Within r2SCAN meta-GGA, SrHF (strontium hydride fluoride) (space group No. 129) is found to have a mean atomic volume of 16.4 A^3/atom. BaSrAl4 (space group Imm2) was studied in r2SCAN meta-GGA, where its mean atomic volume equals 26.3 A^3/atom. Within r2SCAN+rVV10, TlAlTe2 (space group I4/mcm) is found to have a mean atomic volume of 31.0 A^3/atom. Hf1 Li8 O6 (space group No. 148) was studied in r2SCAN meta-GGA, where its mean atomic volume equals 8.8 A^3/atom. Au1 Ba1 (space group No. 187) was studied in DFT (PBE), where its mean atomic volume equals 37.9 A^3/atom. Experiment gives Au1 Ba1 (Pnma) a volume of 32.83 Å³/atom (diffraction). Ba3Tm2O5Cl2 (space group I4/mmm) was studied in r2SCAN meta-GGA, where its mean atomic volume equals 19.7 A^3/atom. Within r2SCAN+rVV10, NbVO5 (space group P21/c) is found to have a mean atomic volume of 15.8 A^3/atom. Within r2SCAN+rVV10, Li2BaTiS4 (space group I-42m) is found to have a mean atomic volume of 22.7 A^3/atom. Within r2SCAN+rVV10, calcium-intercalated graphite (CaC₆) is found to have a mean atomic volume of 10.3 A^3/atom. Within r2SCAN+U, ordered Ba₀.₅Sr₀.₅NiO₃ (space group No. 187) is found to have a mean atomic volume of 12.6 A^3/atom. RuAs (ruthenium arsenide) (space group No. 62) was studied in r2SCAN meta-GGA, where its mean atomic volume equals 15.2 A^3/atom. Gd2 Ni1 (space group No. 166) was studied in r2SCAN meta-GGA, where its mean atomic volume equals 26.6 A^3/atom. Within r2SCAN+rVV10, Mg2 P2 Se6 (space group No. 148) is found to have a mean atomic volume of 23.9 A^3/atom. Experiment gives it a volume of 23.91 Å³/atom (diffraction). Within r2SCAN meta-GGA, Al4SiC4 (space group P63mc) is found to have a mean atomic volume of 11.2 A^3/atom. In the lab, Al4SiC4 (P63mc) shows a volume of 11.20 Å³/atom (298 K, diffraction). Within r2SCAN meta-GGA, Al2 N3 Sc1 (space group No. 36) is found to have a mean atomic volume of 11.5 A^3/atom. Within DFT (PBE), Au1 Ba1 Si1 (space group No. 187) is found to have a mean atomic volume of 27.5 A^3/atom. Within r2SCAN+rVV10, Ca1 Ge2 P2 (space group No. 166) is found to have a mean atomic volume of 20.4 A^3/atom. Within r2SCAN meta-GGA, PrCd3P3 (space group P63/mmc) is found to have a mean atomic volume of 24.2 A^3/atom. When it is measured, the volume is 23.51 Å³/atom (diffraction). Within r2SCAN meta-GGA, Hf1 Zr2 (space group No. 63) is found to have a mean atomic volume of 23.1 A^3/atom. Within r2SCAN+rVV10, Cl4 Er1 Na1 (space group No. 13) is found to have a mean atomic volume of 26.1 A^3/atom. Within r2SCAN+rVV10, TlSe-type In₀.₅Ga₀.₅Se is found to have a mean atomic volume of 25.3 A^3/atom. Ba1 Ga1 La1 (space group No. 63) was studied in r2SCAN+rVV10, where its mean atomic volume equals 38.5 A^3/atom. Within DFT (PBE), B2 Ir2 O1 (space group No. 139) is found to have a mean atomic volume of 14.0 A^3/atom. Within r2SCAN meta-GGA, Au1 La1 Si1 (space group No. 109) is found to have a mean atomic volume of 23.4 A^3/atom.